Computed values

Task: estimate the PBEsol result for Pb₁₂O₁₇ (space group P2/m, #10).
Answer: volume 17.4 A^3/atom

Q: What does r2SCAN+rVV10 give for PbAu7TcSb7F48 (space group P1)?
A: The volume is 15.0 A^3/atom.

Q: What does r2SCAN give for wadeite-type Rb₂HfSi₃O₉?
A: The volume is 14.7 A^3/atom.

Q: What does r2SCAN give for Y₁₃N₁₅ (space group P4/mmm, #123)?
A: The volume is 15.2 A^3/atom.

Q: What does r2SCAN give for Sr3NTe (space group Cmcm)?
A: The volume is 30.5 A^3/atom.

Task: estimate the HSE06 result for BAs (space group P-6m2).
Answer: volume 13.8 A^3/atom
When BAs (F-43m) is measured, the volume is 13.63 Å³/atom (diffraction).

Q: What does r2SCAN give for Hf5Ge3 (space group P63/mcm)?
A: The volume is 19.0 A^3/atom.

Q: What does r2SCAN give for fergusonite LaNbO4 (space group C2/c)?
A: The volume is 14.0 A^3/atom.
When it is measured, the volume is 13.95 Å³/atom (diffraction).